Simulation summary

| Crystal | Symmetry | Case | Functional | Volume [Å³ per atom] | expt. |
|---|---|---|---|---|---|
| tetragonal LiGaO₂ | I4₁/amd | - | r2SCAN | 9 | LiGaO2 (Pna21): volume 10.75 Å³/atom (diffraction) |
| body-centered cubic Nb | - | - | r2SCAN | 18 | volume 17.98 Å³/atom (diffraction) |
| RuW2MoC4 | Pmm2 | - | SevenNet-0 (machine-learned potential) | 10 | - |
| zinc-blende BAs | - | pressure: 10 GPa | MACE-MPA-0 (machine-learned potential) | 13 | BAs (F-43m) at ambient pressure: volume 13.63 Å³/atom (diffraction) |
| trigonal La₃ZnAg₂ | P3̄m1 | - | PBEsol | 26 | - |
| hexagonal Ta₂VN₃ | P6̄ | - | rVV10 | 11 | - |
| hcp Re | P63/mmc | at 5 GPa | r2SCAN | 15 | Re (P63/mmc) at ambient pressure: volume 14.71 Å³/atom (diffraction) |
| zinc-blende CdTe | F-43m | +2% biaxial strain in the (001) plane | PBEsol | 35 | unstrained CdTe (F-43m): volume 34.01 Å³/atom (diffraction) |
| hexagonal close-packed Y | - | - | PBE | 33 | volume 33.18 Å³/atom (diffraction) |
| rhombohedral MgCdSe₂ | R3m | - | PET-OMAD-S (machine-learned potential) | 27 | - |
| α-B | R3̄m | pressure: 10 GPa | PBEsol | 7 | B (R-3m) at ambient pressure: volume 7.32 Å³/atom (diffraction) |
| TiF2 | Fm-3m | - | CHGNet 0.3.0 (machine-learned potential) | 12 | volume 11.42 Å³/atom (diffraction) |
| hexagonal CaMg₂ | P6/mmm | - | PBEsol | 28 | CaMg2 (P63/mmc): volume 28.62 Å³/atom (diffraction) |
| trigonal BeZnS₂ | P3m1 | - | PBEsol | 17 | - |
| tetragonal WMoGe₂Si₂ | P4/mmm | - | MACE-MPA-0 (machine-learned potential) | 15 | - |
| tetragonal WIr₂Ti | P4/mmm | - | PBE | 15 | - |
| hexagonal Ni₃N | P6₃22 | - | r2SCAN | 10 | - |
| bcc Ta | - | +1% isotropic strain within the (001) plane | PBEsol | 18 | unstrained Ta (Im-3m): volume 18.01 Å³/atom (diffraction) |
| rock-salt NaF | Fm3̄m | pressure: 4.5 GPa | PET-OMAD-S+D3(BJ) (machine-learned potential) | 11 | NaF (Fm-3m) at ambient pressure: volume 12.49 Å³/atom (341 K, diffraction) |
| tetragonal TiMo₂Al | P4/mmm | - | r2SCAN | 16 | - |
| vacancy-ordered double perovskite Rb₂PtCl₆ | - | - | PBEsol | 27 | volume 26.82 Å³/atom (diffraction) |
| β-BaCu₂S₂ | - | -1.5% isotropic strain within the (001) plane | PBE | 19 | unstrained BaCu2S2 (Pnma): volume 19.51 Å³/atom (diffraction) |
| D022 TaAl₃ | I4/mmm | - | r2SCAN | 16 | volume 15.75 Å³/atom (293 K, diffraction) |
| orthorhombic BaSn | Cmcm | - | PBEsol | 38 | volume 38.53 Å³/atom (diffraction) |